Computed values

r²SCAN gives triclinic Ta$_2$PaB$_3$O$_{12}$ (P$\bar{1}$) a bulk elastic modulus of 263 GPa.
r²SCAN+rVV10 predicts that tetragonal BeCl$_2$ (P4$_2$/nmc) has a ρ of 2.29 g/cm3, an E$_{hull}$ (compound itself excluded from the hull) of 27 meV per atom and a cohesive energy E$_c$ of 3.85 eV atom⁻¹. In experiments on BeCl2 (orthorhombic, Ibam), the density is 1.899 g/cm³ (298 K). In experiments on BeCl2 (phase not stated), the cohesive energy is 1058.1 kJ/mol (298.15 K, enthalpy of atomisation at 298 K).
r²SCAN predicts that orthorhombic SiO$_2$ (Ama2) has a formation energy per atom of -3.05 eV atom⁻¹. In the lab, SiO2 (chalcedony, P3121) shows a formation enthalpy of -909.11 kJ/mol (298.15 K).
r²SCAN gives orthorhombic Ba$_2$GeAs$_2$P$_2$ (I2$_1$2$_1$2$_1$) a bulk elastic modulus of 45 GPa.
r²SCAN predicts that Sn2OF5 (C2) has a majority-minus-minority spin polarisation of the current of 0.00 %, a smallest unscreened plasma frequency for any polarisation direction of 3.01 eV, a largest principal value of the plasma frequency tensor of 3.86 eV, a ρλ product of 31.9 10⁻¹⁶ Ω m², a best-axis resistivity scaling figure of merit ρ$_0$ × λ of 26.2 10⁻¹⁶ Ω m² and a resistivity times electron mean free path along the axis where the product is largest of 37.1 10⁻¹⁶ Ω m².
r²SCAN gives rhombohedral AgLi$_5$B$_6$C$_6$ (R$\bar{3}$m) a cell volume per atom of 8.0 Å³/atom.
r²SCAN predicts that the (001) facet of orthorhombic Bi$_2$Te$_3$ (Fddd) has an E$_{surf}$ of 0.20 J/m².
r²SCAN gives monoclinic AlBN$_2$ (P2) a formation energy per atom of -1.41 eV atom⁻¹.
r²SCAN+rVV10 predicts that the (11$\bar{2}$0) facet of trigonal AlZnMgBiTe$_2$ (P3m1) has an E$_{surf}$ of 0.48 J/m².
r²SCAN predicts that the (110) surface of Sc5GeTe4 (I4/m) has a work function φ of 3.29 eV.
r²SCAN+D4 gives α-SnS (Pnma) a formation energy per atom of -0.49 eV atom⁻¹. In experiments on it, the formation enthalpy is -0.518 eV/atom (298 K).
r²SCAN+U gives anatase TiO$_2$ (temperature: 300) a largest eigenvalue of κ$_{lat}$ (r2SCAN+U, phonon BTE, T = 300 K) of 13.89 W/(m·K), an average lattice thermal conductivity of the isotopically pure crystal at 300 K (BTE, r2SCAN+U) of 11.67 W/(m·K), a four-phonon contribution to the total scattering rate of heat-carrying phonons at 300 K (BTE, r2SCAN+U) of 10.4 %, a mean free path at which the normalized cumulative κ$_{ph}$ reaches 0.5 at 300 K in r²SCAN+U BTE calculations of 26.3 nm, a κ$_L$ along a at 300 K (BTE, r2SCAN+U) of 13.89 W/(m·K) and a b-axis κ$_L$ at 300 K from the phonon BTE with r2SCAN+U of 13.89 W/(m·K). Experiment gives TiO2 (I41/amd) a thermal conductivity of 13.9 W/(m K) (film, 345 nm, in the basal plane, 295 K, beam-offset time-domain thermoreflectance).
r²SCAN predicts that LiNbN2 (I41/amd) has a ρ of 5.28 g/cm3, a cohesive energy E$_c$ of 5.52 eV atom⁻¹ and a DOS at E$_F$ of 0.016 per eV per atom.
r²SCAN+U gives W3SbO12(NO2) (R-3m) a cell volume per atom of 14.3 Å³/atom.
r²SCAN predicts that CuAu2Zn3 (P4/mmm) has a majority-minus-minority spin polarisation of the current of 0.00 %, a smallest unscreened plasma frequency for any polarisation direction of 7.73 eV, a largest principal value of the plasma frequency tensor of 8.64 eV, a ρλ product of 9.5 10⁻¹⁶ Ω m², a best-axis resistivity scaling figure of merit ρ$_0$ × λ of 8.9 10⁻¹⁶ Ω m² and a resistivity times electron mean free path along the axis where the product is largest of 11.2 10⁻¹⁶ Ω m².
r²SCAN, from the optical spectrum predicts that orthorhombic Y$_3$Ge$_7$ (Cmmm) has a free-carrier plasma frequency ω$_p$ of 4.53 eV.
r²SCAN gives monoclinic Mg$_4$SiS$_6$ (Cc) a cell volume per atom of 21.6 Å³/atom.
r²SCAN gives the (01$\bar{1}$2) facet of rhombohedral Ta$_3$CsO$_8$ (R$\bar{3}$m) (remark: perhaps lowered by a distortion) an E$_{surf}$ of 1.12 J/m².
r²SCAN predicts that rhombohedral ZnBiO$_3$ (R3) has a magnetic moment of 0.00 Bohr magnetons per atom.
r²SCAN+U gives monoclinic SnNiNa$_2$O$_4$ (P2/m) a ρ of 5.32 g/cm3 and an E$_{hull}$ (compound itself excluded from the hull) of 9 meV per atom.
Boltzmann transport at a constant relaxation time (r²SCAN's bands fitted to HSE06's, with spin-orbit coupling) predicts that tetragonal PdBa$_4$As$_2$ (I$\bar{4}$2d) (temperature: 600, bands: hse06, doping: 19) has a thermoelectric power from the band structure alone for 10¹⁹ electrons/cm³ at 600 K of -397 μV/K, a transport effective mass at an electron density of 10¹⁹ cm⁻³ and 600 K of 0.47 mₑ, an electron Fermi-surface complexity factor (carrier density 10¹⁹ cm⁻³, T = 600 K) of 3.5, a maximum n-type power factor at 600 K (τ = 10 fs) of 24.9 μW/(cm K²), a peak thermoelectric power factor (PF) for electrons along the most favorable axis at 600 K with a constant relaxation time of 10 fs of 64.7 μW/(cm K²) and an n-type PF_best/PF_worst at 600 K and the optimal doping for the best axis of 12.7.
r²SCAN's bands fitted to HSE06's (with spin-orbit coupling) predicts that tetragonal CdAg$_2$GeTe$_4$ (I$\bar{4}$) (temperature: 900, bands: hse06, carriers: holes, doping: 19) has an energy gap E$_g$ of the band structure used, at the HSE06+SOC level of 0.58 eV.
r²SCAN predicts that the (11$\bar{2}$0) facet of trigonal HgYBaLi$_5$Sb$_4$ (P3m1) has an E$_{surf}$ of 0.60 J/m².
Boltzmann equation in the hybrid HSE06 predicts that ScOF (P21/m) (temperature: 300) has an average lattice thermal conductivity at 300 K from the Boltzmann transport equation (HSE06) of 9.32 W/(m·K), a lattice thermal conductivity along the least conductive direction at 300 K (BTE, HSE06) of 8.06 W/(m·K), an anisotropy factor κ$_{lat}$(max)/κ$_{lat}$(min) at T = 300 K from the BTE with the HSE06 hybrid functional of 1.24, a mean ratio of phonon linewidth to phonon frequency at 300 K from the Boltzmann equation with HSE06 force constants of 2.94 % and an off-diagonal fraction κ$_{OD}$/κ$_L$ at 300 K from phonon Boltzmann transport at the HSE06 level of 4.46 %.
Boltzmann equation in PET-MAD, on a structure that the potential relaxed and DFT didn't predicts that cubic VSrNaSiO$_6$ (F$\bar{4}$3m) (temperature: 300, grain: 20) has an average lattice thermal conductivity at 300 K from the Boltzmann transport equation with a machine-learned potential of 6.18 W/(m·K), a largest principal value of the lattice thermal conductivity tensor at 300 K (machine learning interatomic potential, phonon BTE) of 6.18 W/(m·K), a min. principal κ$_L$ (300 K, BTE, MLIP) of 6.18 W/(m·K), a MLIP-based Boltzmann-transport lattice thermal conductivity anisotropy (highest/lowest direction) at 300 K of 1.00, an average isotopically pure lattice thermal conductivity at 300 K (BTE, machine-learning potential) of 6.27 W/(m·K) and a mean ratio of phonon linewidth to phonon frequency at 300 K from the Boltzmann equation with MLIP force constants of 3.61 %.
anisotropic Eliashberg theory in r²SCAN gives Ti5NbC6 (C2/m) a Tc within anisotropic Migdal-Eliashberg theory at the r2SCAN level of 0.1 K.
r²SCAN predicts that the (010) surface of VB4 (Pnnm) has a work function φ of 5.39 eV.
r²SCAN predicts that Mo2Os7C (P-6m2) has a cell volume per atom of 13.5 Å³/atom.
a learned potential, on a structure that the potential relaxed and DFT didn't predicts that tetragonal InN (P4$_2$/mnm) has a MLIP-relaxed volume (no DFT relaxation) of 16.01 Å³/atom, an energy of formation ΔE$_f$ from a machine-learned interatomic potential at the geometry optimized with that potential rather than DFT of 0.018 eV atom⁻¹ and a machine-learned force field energy above the hull of competing phases (MLFF-optimised geometry, not optimised by DFT) of 54 meV per atom. Experimentally, InN (P63mc) has a volume of 15.39 Å³/atom (diffraction). Experimentally, InN (wurtzite, P63mc) has a formation enthalpy of -21 kJ/mol, or -0.109 eV/atom (298 K).
Boltzmann equation in r²SCAN+U gives tetragonal In$_8$Mn$_3$CdO$_{16}$ (P$\bar{4}$m2) (temperature: 300, grain: 50) (remark: without scattering by spins) an average lattice thermal conductivity at 300 K from the Boltzmann transport equation with r2SCAN+U of 13.95 W/(m·K), a lattice thermal conductivity along the least conductive direction at 300 K (BTE, r2SCAN+U) of 13.88 W/(m·K), a r2SCAN+U Boltzmann-transport phonon thermal conductivity anisotropy factor (highest/lowest direction) at T = 300 K of 1.02 and a mean phonon thermal conductivity κ$_{ph}$ at 300 K and 50 nm grain size calculated using r2SCAN with a Hubbard U correction of 4.2 W/(m·K).
HSE06 predicts that tetragonal In$_2$TeS$_4$ (I4/m) has a calculated band gap E$_g$ of 2.39 eV.
rev-vdW-DF2 predicts that tetragonal SnY$_2$Se$_2$ (P4/nmm) has a ρ of 6.07 g/cm3, an E$_{hull}$ (compound itself excluded from the hull) of 22 meV per atom and a DOS at E$_F$ of 0.34 per eV per atom.